First-principles data

BiSb3 (space group R-3m) by r2SCAN meta-GGA -> computed band gap 0.00 eV
RhIn5 (space group I4/mcm), neutral In vacancy (9-fold site), 24-atom cell by r2SCAN meta-GGA -> density of states within about 0.4 eV of the Fermi level 0.360 states/eV per atom
RbFeO6I (space group P312), (11-20) surface, 5.0 Å slab by r2SCAN meta-GGA -> surface energy 0.65 J/m2
Nb5Cu (space group P4/mmm) by HSE06 hybrid DFT (remark: doubtful: it includes the strain energy of another functional's geometry) -> formation energy 0.06 eV/atom
BaAuGa (space group P213), neutral Ba vacancy, 24-atom cell by r2SCAN-L -> density of states within about 0.4 eV of the Fermi level 0.505 states/eV per atom
Ca3Y (space group P4/nmm), (100) surface, 9.4 Å film by HSE06 hybrid DFT -> density of states within about 0.2 eV of the Fermi level 1.077 states/eV per atom
Sc4CdGa11 (space group P4/mmm), middle pair by r2SCAN meta-GGA -> density of states within about 0.4 eV of the Fermi level 0.324 states/eV per atom, interaction energy of the pair (negative for attraction) 0.004 eV
Y2Al3Si2 (space group C2/m), (001) surface, 12.9 Å slab by mBEEF -> computed band gap 0.00 eV
WCr (space group Imma), (001) surface, 17.0 Å slab by PBEsol+DMFT -> computed band gap 0.00 eV
ScNbC2 (space group P63/mmc), (11-20) surface, 8.0 Å film by r2SCAN meta-GGA -> mean distance to the nearest neighbour 2.040 Å, distance between the film's outermost nuclei 6.509 Å, shortest distance between two atoms 1.567 Å
ordered In0.6Ga0.4P (space group C2) by DFT-LDA -> hole mass (harmonic mean over directions) 0.152 m_e
TiMo2Al (space group F-43m), Ni incorporated on the Al sublattice, 1 out of 16 by HSE06 hybrid DFT -> density of states within about 0.4 eV of the Fermi level 0.638 states/eV per atom
CdZn3O4 (space group Pm), Mg substituting for Zn (site 2 of 3), 1 in 12 by DFT (PBEsol) -> computed widest gap near the Fermi level 0.392 eV, computed gap between filled and empty levels 0.392 eV; vs measured: CdZn3O4 (alloy, P63mc): band gap = 2.46 eV (film, near-band-edge luminescence)
AlBN2 (space group P-4m2), (100) surface, 4.2 Å slab by LAK -> ionization energy 5.57 eV
HfMoO4 (space group I41/amd), Cr substituting for Mo, 1 in 4 by r2SCAN0 (remark: doubtful) -> computed widest gap near the Fermi level 2.519 eV
ZrCuGeAs (space group P4/nmm), Zn substituting for Cu, 1 in 8 by DFT-LDA -> density of states within about 0.4 eV of the Fermi level 0.253 states/eV per atom
Ti2PSb (space group P63/mmc), Ge substituting for Sb, 1 in 8 by HSE06 hybrid DFT -> density of states within about 0.4 eV of the Fermi level 0.363 states/eV per atom
La2Cu3Ge (space group Fmmm) by DFT (PBEsol) -> density of states within about 0.4 eV of the Fermi level 0.692 states/eV per atom
YCu4Zn2 (space group I4/mmm), (100) surface, 12.7 Å slab by HISS -> computed band gap 0.00 eV
La2PdAl6 (space group P-3m1), (10-10) surface, 15.7 Å slab by HISS -> density of states within about 0.2 eV of the Fermi level 0.439 states/eV per atom
TaMoFe4, (10-10) film, about 8 Å thick, with Ru for the outermost Fe by v2-sregTM -> density of states within about 0.2 eV of the Fermi level 1.136 states/eV per atom, spin polarisation near the Fermi level -13.16 %, largest spin moment on one atom 1.983 μB
LaBiFe2O6 (space group R32) by DFT (PBEsol) -> computed band gap 0.00 eV; vs measured: LaBiFe2O6 (orthorhombic perovskite, Pnma): band gap = 2.17 eV (ceramic, UV-Vis-NIR diffuse reflectance)
MnCo8 (space group I4/mmm), (001) surface, 6.9 Å slab by HSE06 hybrid DFT (remark: doubtful: the cells may be in different spin or electronic states, so their differences needn't come from the stated change) -> net magnetic moment 2.17 μB/atom
Ta3Sn (space group Pm-3n), Mg incorporated on the Ta sublattice, 1 out of 24 by SCAN+rVV10 -> density of states within about 0.4 eV of the Fermi level 0.807 states/eV per atom
V2CS (space group R-3m), neutral C vacancy, 28-site supercell, all Δμ = 0 relative to the elemental phases by HSE06 hybrid DFT (remark: doubtful: it includes the strain energy of another functional's geometry) -> formation energy 1.61 eV
Ga3PAs2 (space group Cc), (010) surface, 11.8 Å slab by MACE-MPA-0 (machine-learned potential) -> surface energy 0.66 J/m2
Pt3Au2 (space group R-3m) by TASK -> computed band gap 0.00 eV
SrZn3 (space group C2/m), (100) surface, 10.6 Å slab by HSE06 hybrid DFT -> density of states within about 0.4 eV of the Fermi level 0.416 states/eV per atom
SrSnO3 (space group C2221) by rVV10 -> computed widest gap near the Fermi level 2.147 eV, computed gap between filled and empty levels 2.147 eV; vs measured: SrSnO3 (perovskite, Pnma): optical gap = 4.06 eV
GaAlP2 (space group P21/m), (001) surface, 6.4 Å film by HSE06 hybrid DFT -> ionization energy 6.10 eV
Hf2V3Rh (space group R-3m), Sc incorporated on the Hf sublattice, 1 out of 8 by HSE06 hybrid DFT (remark: doubtful: it includes the strain energy of another functional's geometry) -> substitution energy 0.55 eV
CaLa2O4 (space group Fd-3m), N substituting for O, 1 in 32 by r2SCAN meta-GGA -> net spin moment of the cell 1 μB